Computed values

compound; symmetry; case; functional; calculated bandgap [eV]; experimental value
CaPtO2; No. 166; -; r2SCAN; 0.00; -
WO3 (tungsten(VI) oxide); No. 221; uniaxially strained by -1.2% along [111]; GW (G0W0@PBEsol); 1.15; WO3 (P21/c): band gap = 2.8 eV (n-type)
monoclinic silver carbonate; -; -; GLLB-SC; 1.36; optical gap = 2.36 eV (from a Tauc plot for an indirect gap, at an unstated temperature, by diffuse reflectance, on a powder)
cubic perovskite SZO; -; (111)-plane biaxial strain: +2%; PBE; 3.07; -
ordered W0.25Mo0.75S2; No. 25; -; r²SCAN+rVV10; 1.00; -
wurtzite GaSb; P63mc; +2.4% uniaxial strain along [11-20], other dimensions held; r2SCAN; 0.18; GaSb (P63mc): band gap = 0.84 eV (nanostructure, monochromated valence EELS onset)
ReMoSe4; -; two-dimensional structure, +1.6% in-plane uniaxial strain perpendicular to the shortest lattice vector, other dimensions fixed; PBEsol; 0.00; -
NbO2; Pa-3; -; revPBE; 0.00; NbO2 (I41/a): band gap = 0.88 eV